Simulation summary

Task: estimate the r2SCAN meta-GGA result for Ca₂Ni₃O₈ in No. 12.
Answer: magnetization M 0.00 μB per atom

Q: What does r2SCAN meta-GGA give for LaPaS₄ in No. 166?
A: The bulk modulus is 85 GPa.

Task: estimate the strained cells' levels (r2SCAN, without spin-orbit coupling) result for Cd₂SeS in No. 160.
Answer: CBM deformation potential E_def 4.1 eV

Task: estimate the HSE06 hybrid DFT result for chalcopyrite ZnSnP₂ in No. 122.
Answer: computed E_g^dir 1.68 eV
Experiment gives it a band gap of 1.66 eV.

Task: estimate the ensemble Monte Carlo (on r2SCAN's valleys corrected by HSE06, with an input set by hand) result for zircon-type ScVO₄ (bands: hse06, direction: fastest, kelvin: 600, field: 100, length: 50, height: 0.3) (remark: with an input chosen by hand, still rising where the simulation ends).
Answer: maximum electron drift velocity (T = 600 K) 0.403 10⁷ cm/s

Task: estimate the r2SCAN+rVV10 result for MgHgSi₂P₄ in No. 82.
Answer: density 4.04 g/cm3, E_hull (compound itself excluded from the hull) 1 meV/atom and energy of cohesion 3.62 eV/atom

Q: What does AMSET without the carriers' screening of phonons (r2SCAN's bands fitted to HSE06's, with spin-orbit coupling) give for CuGa₅Te₈ in No. 111?
A: The μ_h (AMSET, 600 K) is 46 cm²/Vs, the p-type PF_max (AMSET, 600 K) is 27.6 μW/(cm K²), the AMSET-predicted Seebeck coefficient α at n_h = 10¹⁹ cm⁻³ and T = 600 K is 337 uV/K, the peak p-type ZT at 600 K with an assumed lattice thermal conductivity is 0.50, the hole mobility μ_h at 600 K along the second-highest-mobility axis (AMSET) is 54 cm²/Vs and the Fröhlich scattering rate for holes in the pristine material at 600 K is 62.1 per ps.

Task: estimate the r2SCAN+U result for Hg2Mn3O8 in C2/m.
Answer: density 7.57 g/cm3 and E_hull (compound itself excluded from the hull) -6 meV/atom

Task: estimate the r2SCAN+U result for MgZnNiTi₃O₉ in No. 143.
Answer: phonon mean free path at 50% cumulative lattice thermal conductivity at 300 K (BTE, r2SCAN+U) 40.4 nm and Γ_4ph/Γ_total of heat-carrying phonons at 300 K (r2SCAN+U, BTE) 7.4 %

Task: estimate the r2SCAN meta-GGA result for a (001)-oriented LaCuOTe surface in No. 129.
Answer: surface energy 0.67 J m-2

Task: estimate the Boltzmann equation in r2SCAN result for BaW₂O₆ in No. 63 (temperature: 300) (remark: without scattering by electrons; metallic, and in good metals electrons carry most of the heat; the lattice part leaves out scattering by electrons, so may be too high).
Answer: Tr(κ_L)/3 (r2SCAN, T = 300 K) 9.56 W/mK, lowest principal lattice thermal conductivity at 300 K from the phonon Boltzmann equation with r2SCAN force constants 5.73 W/mK and ratio of κ_L in the most conductive direction to that in the least conductive at 300 K (Boltzmann transport, r²SCAN) 2.81

Q: What does r2SCAN meta-GGA give for BaZnF₄ in No. 36?
A: The magnetization M is 0.00 μB per atom.

Q: What does derived from AMSET without the carriers' screening of phonons (r2SCAN's bands fitted to HSE06's, with spin-orbit coupling), and from the phonons' Boltzmann equation (r2SCAN+rVV10) give for AlSe in P63/mmc?
A: The ZT_max (n-type, T = 600 K, κ_ph scaled from 300 K) is 0.11.

Q: What does r2SCAN+rVV10 give for the (0001) surface of HgPd2Te3 in P-3m1?
A: The surface energy is 0.40 J m-2.

Task: estimate the DFT (PBEsol) result for zircon-type HfSiO₄.
Answer: atomic volume 10.8 A^3/atom
Measurements on it find a volume of 10.73 Å³/atom (diffraction).

Task: estimate the r2SCANh result for BaTi2O5 in Pnma.
Answer: static k value 17.8
When BaTi2O5 (C2) is measured, the static permittivity is 182 (ceramic, 253 K, at 1 MHz).

Q: What does r2SCAN meta-GGA give for a (100)-oriented MnCu surface in No. 123?
A: The surface energy is 1.77 J m-2.

Task: estimate the AMSET without the carriers' screening of phonons (r2SCAN's bands fitted to HSE06's, with spin-orbit coupling) result for ZrSnSe4 in Imm2.
Answer: POP share of the total electron scattering rate at 900 K (pure crystal) 80 %, n-type power factor anisotropy at 900 K (AMSET, best-axis peak over worst-axis value at the same doping) 219.0, peak n-type thermoelectric power factor S²σ at 900 K along the most favorable axis, from AMSET 76.3 μW/(cm K²), electron conductivity σ_n at 900 K (10¹⁹ electrons/cm³, AMSET) 14 S/cm and μ_e (n = 10¹⁹ cm⁻³, 900 K, AMSET) 9 cm²/Vs

Q: What does r2SCAN meta-GGA give for a (10-11)-oriented TiRu₆P₄ surface in No. 187?
A: The surface energy is 2.04 J m-2.

Task: estimate the r2SCAN meta-GGA result for Mn₃OF₅ in No. 12.
Answer: density 4.14 g/cm3, E_hull (compound itself excluded from the hull) 15 meV/atom and energy of cohesion 4.61 eV/atom

Task: estimate the r2SCAN meta-GGA result for the (010) surface of HfTiZnN in Cmcm.
Answer: electron work function 4.78 eV

Q: What does r2SCAN+U+rVV10 give for TlTiSbO₆ in No. 149?
A: The heat of formation is -1.97 eV/atom.

Q: What does Meep, on r2SCAN give for MAX-phase V₂GaC?
A: The contrast for dense lines and spaces on the mask is 91.9 % and the best focus (BF) difference between two pitches on the photomask is 7.3 nm.

Task: estimate the r2SCAN, for the best-conducting or the mean polarisation result for ScNiSi in No. 62 (remark: above a zero of ε1 at 1.21 eV that is too damped to count).
Answer: E_pl of the lowest plasmon mode (best-conducting or average polarization) 16.91 eV

Q: What does r2SCAN meta-GGA give for the (310) surface of BaSr3O4 in Pm-3m?
A: The surface energy is 0.70 J m-2.

Task: estimate the HSE06 hybrid DFT result for MgMnGa₄Se₈ in No. 81.
Answer: frequency of the highest optical mode at Γ calculated with the HSE06 hybrid functional, neglecting LO–TO splitting 298 1/cm, maximum IR mode intensity calculated with HSE06 699 km/mol per formula unit, total IR intensity per unit volume (HSE06) 8.42 km/mol per Å³, fraction of the total IR intensity in the strongest line (HSE06) 23 % and strongest IR-active phonon frequency from the HSE06 hybrid functional 236 1/cm

Task: estimate the DFT (PBEsol) result for tetragonal Nb₄N₃.
Answer: magnetization M 0.00 μB per atom

Q: What does Boltzmann equation in PET-MAD, on a structure that the potential relaxed and DFT didn't give for Na5YO4 in Pbca (temperature: 300)?
A: The coherence (tunnelling) conductivity normalised to total κ_L at 300 K (BTE, MLIP force constants) is 23.17 %, the relative weight of the four-phonon channel in the scattering of phonons that carry heat, from MLIP-based Boltzmann transport at 300 K is 4.8 %, the Λ at κ_cum/κ_L = 0.5 (MLP-based phonon BTE, 300 K) is 30.7 nm, the phonon thermal conductivity along a at 300 K from the BTE with MLIP force constants is 2.49 W/mK, the bb component of the lattice thermal conductivity tensor at 300 K (BTE with MLIP force constants) is 2.66 W/mK and the MLIP-based BTE lattice thermal conductivity along c at 300 K is 2.57 W/mK.

Task: estimate the r2SCAN+rVV10 result for a (11-20)-oriented MgHg₂Cd₂Te₅ surface in No. 160.
Answer: surface energy 0.35 J m-2

Task: estimate the r2SCAN+rVV10 with the gap of HSE06, with independent particles result for Ag₂HgSiSe₃S in No. 31.
Answer: maximum principal index of refraction at λ = 1550 nm 2.75

Task: estimate the r2SCAN+rVV10 result for 1T-HfTe₂ in No. 164.
Answer: width of the energy window where the principal components of Re ε differ in sign 0.00 eV, C* value in CIELAB colour space 27, L* 73, a* 0.00, b* 27 and α_sol (flat surface) 57 %

Task: estimate the PBEsol, with HSE06's band energies result for CuMg₂AlSe₄ in No. 121.
Answer: acoustic-phonon resistivity share ρ_ac/ρ for electrons (nearest 5%) 10 %, electron transport lifetime τ_tr 60 fs, μ_n from full matrix elements, maximum over axes 570 cm²/Vs, absolute value of the Seebeck coefficient S at n = 10¹⁸ cm⁻³ (n-type, same model) 240 uV/K, HSE06 electron DOS effective mass 0.19 m₀ and electron mobility perpendicular to the c axis in a tetragonal, trigonal or hexagonal crystal 530 cm²/Vs